Computed values

r2SCAN meta-GGA gives triclinic ZrAl4Mg2SiN8 (P1) a cell volume per atom of 11.3 Å³ per atom.
r2SCAN+rVV10 predicts that orthorhombic CrCl2 (Cmc21) has a cell volume per atom of 22.4 Å³ per atom. In experiments on CrCl2 (Pnnm), the volume is 22.88 Å³/atom (diffraction).
r2SCAN meta-GGA predicts that orthorhombic ZnHfErSi2 (Pmmn) has a cell volume per atom of 17.8 Å³ per atom.
r2SCAN meta-GGA gives FeCoGe4 (P4/nbm) a cell volume per atom of 14.2 Å³ per atom.
r2SCAN+rVV10 predicts that orthorhombic ZnBaSi3 (Pnma) has a cell volume per atom of 21.4 Å³ per atom.
r2SCAN+rVV10 gives tetragonal Bi3Sn2Ag (P4bm) a cell volume per atom of 28.7 Å³ per atom.
r2SCAN meta-GGA gives tetragonal Ni2SrC2 (P4/mbm) a cell volume per atom of 16.1 Å³ per atom.
r2SCAN meta-GGA predicts that orthorhombic Ti3AlN5 (Pbam) has a cell volume per atom of 9.5 Å³ per atom.
r2SCAN meta-GGA predicts that Ni2MnTe2 (P-3m1) has a cell volume per atom of 19.4 Å³ per atom.
r2SCAN+rVV10 predicts that tetragonal SnMgRb2Te4 (I-42m) has a cell volume per atom of 35.9 Å³ per atom.
r2SCAN meta-GGA gives monoclinic VTaSrO6 (P21/c) a cell volume per atom of 13.9 Å³ per atom.
r2SCAN meta-GGA gives orthorhombic RbKAgO4N (Pca21) (no spin) a cell volume per atom of 17.8 Å³ per atom.
r2SCAN meta-GGA gives rhombohedral TiMg3O5 (R-3m) a cell volume per atom of 10.3 Å³ per atom.
r2SCAN meta-GGA gives rhombohedral Ta2TiN2 (R-3m) a cell volume per atom of 11.8 Å³ per atom.
r2SCAN+rVV10 predicts that monoclinic Cr2Y2S5 (P2/c) has a cell volume per atom of 21.2 Å³ per atom.
r2SCAN meta-GGA gives orthorhombic FeTi4C3 (Pmma) a cell volume per atom of 11.7 Å³ per atom.